| formula | symmetry | case | theory | remark | ionization energy [eV] | lab value |
|---|---|---|---|---|---|---|
| HfSSe | C2/m, #12 | free-standing 2D crystal, 5L | PBE+D3(BJ) | - | 5.65 | - |
| CdSbS2Br | C2/m, #12 | (010) facet, 3.9-Å-thick slab | r2SCAN+D3(BJ) | - | 6.49 | - |
| zinc-blende CdSe | F-43m | (110) surface, 6.6 Å film | DFT-PBE | - | 5.66 | CdSe (wurtzite, P63mc): ionisation energy = 6.62 eV ((110) face, photothreshold) |
| 2H-MoTe2 | P63/mmc | sheet, 1 layer | SCAN | - | 4.96 | MoTe2 (P63/mmc): ionisation energy = 4.9 eV ((0001) face, photoemission) |
| ordered Na0.5Li0.5AlO2 | C2/m, #12 | (010) facet, 7.1-Å-thick slab | HSE06@PBE | - | 6.61 | - |
| TiO2(B) | C2/m | (110) surface, 10.7 Å film | DFT-PBE | - | 7.20 | TiO2 (P42/mnm): ionisation energy = 8 eV ((110) face) |
| beta-Sn3N4 | P63/m | (0001) surface, 5.2 Å film | DFT-PBE | - | 5.59 | Sn3N4 (Fd-3m): ionisation energy = 5.9 eV (film) |
| indium(I) iodide | - | (001)-cut slab, thickness ≈ 12 Å, K substituted for the outermost In | HSEsol | - | 4.82 | - |
| SrCdBr4 | - | sheet | DFT-PBE | - | 7.35 | - |
| ordered Mg0.2Zn0.8S | - | (11-20)-cut slab, roughly 8 angstroms thick, using the ordered phase's crystallographic axes, outermost sulfur atoms replaced by tellurium | revPBE | - | 5.52 | - |
| AlH3 | R-3c | (11-20) surface, 6.7 Å film | AM05 | - | 6.25 | - |
| Ge2PBr | - | sheet, under +2% of biaxial strain in its plane | DFT-PBE | - | 5.46 | - |
| ordered In0.25Ga0.5Al0.25Sb | R3m, #160 | (11-20) facet, 8.8-Å-thick slab | DFT-PBEsol | - | 4.65 | - |
| K4HfCS6 | Imm2 | (010) surface, 5.7 Å film | rSCAN | - | 4.22 | - |
| YScN2 | P4/mmm | (110) surface, 11.8 Å film | DFT-PBE | - | 3.21 | - |
| stannous fluoride | P41212, #92 | (001) facet, 6.3-Å-thick slab | HSE06@PBE | - | 6.26 | - |
| Cd2HgSTe2 | Imm2 | (010) surface, 4.5 Å film | HSE06@PBE | - | 5.76 | - |
| rhombohedral bismuth(III) selenide | R-3m, #166 | free-standing 2D crystal, 2L | HSE06@PBE | - | 5.78 | - |
| SnGeO4 | I-4m2 | (100) surface, 7.8 Å film | DFT-r2SCAN | - | 7.02 | - |
| Pb4TeSSe2 | I4/mmm | (100) surface, 9.2 Å film | DFT-PBEsol | - | 4.21 | - |
| Sn2SiC | R3m, #160 | (11-20) facet, 3.8-Å-thick slab | DFT (LDA) | - | 4.68 | - |
| ordered Hf0.75Zr0.25Se2 | C2/m, #12 | free-standing 2D crystal, 2L | rev-vdW-DF2 | - | 5.71 | - |
| indium monoselenide | R3m, #160 | free-standing 2D crystal, 1-layer-thick film | DFT (LDA) | - | 6.20 | - |
| GST124 | - | neutral tellurium vacancy (next to 6 Sb) in a sheet, 28-atom host supercell | DFT-PBE | doubtful | 4.61 | - |